DFT results

We ran GGA-PBEsol on B11 TiCu (at 3 GPa) and found that its cell volume per atom is 13.6 Å³ per atom. In the lab, TiCu (P4/nmm) at ambient pressure shows a volume of 14.22 Å³/atom (diffraction). We ran vdW-DF-cx on ZrTiSi2 in Cmmm and found that its cell volume per atom is 16.2 Å³ per atom. We ran AM05 on Al₂NP in #156 (-2% biaxial strain in the (0001) plane) and found that its cell volume per atom is 14.5 Å³ per atom. We ran GGA-PBE on TiVO₄ in #65 (+1.5% biaxial strain in the (100) plane) and found that its cell volume per atom is 10.6 Å³ per atom. When SnF₄ in #139 is calculated with LDA, the cell volume per atom is 12.2 Å³ per atom. Experiment gives it a volume of 13.01 Å³/atom (diffraction). We ran r²SCAN on In2GaAlO6 in R3 and found that its cell volume per atom is 10.6 Å³ per atom. We ran r2SCAN+SOC on Ba₂HfPbO₆ in #123 (+2.4% uniaxial strain along [001]) and found that its cell volume per atom is 15.3 Å³ per atom. When CoNi5O6 in P-3m1 (+2.4% biaxial strain in the (0001) plane) is calculated with AM05, the cell volume per atom is 8.9 Å³ per atom. We ran EAM (force field) on Fe6CoPt in P4/mmm (-1.2% uniaxial strain along [110]) and found that its cell volume per atom is 11.5 Å³ per atom. We ran PET-OMAD-S (machine-learned potential) on trigonal Cs₃Sb₂Cl₉ in #150 and found that its cell volume per atom is 32.6 Å³ per atom. In experiments on it, the volume is 33.68 Å³/atom (diffraction). We ran GGA-PBEsol on Heusler TaRu₂Al in #225 and found that its cell volume per atom is 14.3 Å³ per atom. We ran Stillinger-Weber (force field) on HgZnS₂ in #156 (+0.8% biaxial strain in the (0001) plane) and found that its cell volume per atom is 22.5 Å³ per atom. We ran GGA-PBE on MgZnO2 in P3m1 (-1% uniaxial strain along [1-100]) and found that its cell volume per atom is 12.2 Å³ per atom. When HfGeO₄ in #65 is calculated with GGA-PBE, the cell volume per atom is 11.4 Å³ per atom. In the lab, HfGeO4 (I41/a) shows a volume of 10.34 Å³/atom (diffraction). When Y₂O₂Se in #139 (at 1.5 GPa) is calculated with PET-OMat-S (machine-learned potential), the cell volume per atom is 17.6 Å³ per atom. When La₂MnHfO₆ in #123 (at 6 GPa) is calculated with GGA-PBEsol, the cell volume per atom is 12.2 Å³ per atom. When ZrTi₃O₈ in #3 (at 15 GPa) is calculated with r²SCAN, the cell volume per atom is 9.6 Å³ per atom. We ran LDA on wurtzite ZnSe in P63mc (+1.6% uniaxial strain along [0001]) and found that its cell volume per atom is 21.8 Å³ per atom. When unstrained ZnSe (P63mc) is measured, the volume is 22.39 Å³/atom (diffraction). When Pt10Tl2AsP in Pmmm (-2.4% uniaxial strain along [100]) is calculated with GGA-PBEsol, the cell volume per atom is 16.1 Å³ per atom. We ran PBE+D3 on rutile SnO2 in P42/mnm and found that its cell volume per atom is 12.7 Å³ per atom. In experiments on it, the volume is 11.92 Å³/atom (diffraction). When CaCdMo2O8 in I-4 (-0.5% biaxial strain in the (100) plane) is calculated with GGA-PBEsol, the cell volume per atom is 12.4 Å³ per atom. We ran GGA-PBEsol on In in Im-3m (+1% uniaxial strain along [111]) and found that its cell volume per atom is 26.1 Å³ per atom. Experiment gives unstrained In (I4/mmm) a volume of 26.14 Å³/atom (diffraction). When anatase TiO2 in I41/amd is calculated with GGA-PBE, the cell volume per atom is 11.7 Å³ per atom. Experimentally, it has a volume of 11.37 Å³/atom (298 K, diffraction). When Fe₃Co₃Ga₂C in #99 (-1% biaxial strain in the (001) plane) is calculated with PET-OMat-S (machine-learned potential), the cell volume per atom is 11.1 Å³ per atom. We ran GGA-PBEsol on wurtzite ZnO in #186 and found that its cell volume per atom is 11.8 Å³ per atom. Experimentally, it has a volume of 11.90 Å³/atom (298 K, diffraction). When CdHgZn₂S₄ in #8 is calculated with PET-OMat-S+D3(BJ) (machine-learned potential), the cell volume per atom is 22.4 Å³ per atom. When Fe₅BiO₈ in #166 is calculated with PBE+U, the cell volume per atom is 12.2 Å³ per atom. We ran PBE+D3(BJ) on NaPBr₄ in #63 and found that its cell volume per atom is 32.8 Å³ per atom. We ran LDA on GeSb2Te4 in I-4m2 (at 1 GPa) and found that its cell volume per atom is 29.9 Å³ per atom. When Al₄PAs₃ in #38 (-2.4% biaxial strain in the (001) plane) is calculated with GGA-PBEsol, the cell volume per atom is 21.8 Å³ per atom. We ran r2SCAN+SOC on In₅Sb₃As₂ in #119 (-2.25% biaxial strain in the (001) plane) and found that its cell volume per atom is 31.8 Å³ per atom. When ZrMoN₂ in #194 (at 4 GPa) is calculated with revPBE+SOC, the cell volume per atom is 11.2 Å³ per atom.